[MACE-MPA-0 (machine-learned potential)] L12 zirconium trialuminide: volume = 17.1 Å³/atom; vs experiment: ZrAl3 (I4/mmm): volume 17.26 Å³/atom (diffraction)
[vdW-DF3-opt2] orthorhombic Al3InAs2P2 (Pmm2): volume = 23.1 Å³/atom